How well do first-principles methods describe Tutton salt Rb2Zn(SO4)2·6H2O?

### Density
| source | value | notes |
|---|---|---|
| r2SCAN+U+rVV10 | 2.71 g/cm³ | calculated |
| DFT (r2SCAN) | 2.62 g/cm³ | calculated |
| expt. | 2.5905 g/cm³ | 293 K |

### Volume
| source | value | notes |
|---|---|---|
| r2SCAN+U+rVV10 | 10.62 Å³/atom | calculated |
| DFT (r2SCAN) | 10.95 Å³/atom | calculated |
| expt. | 11.05 Å³/atom | 293 K, diffraction |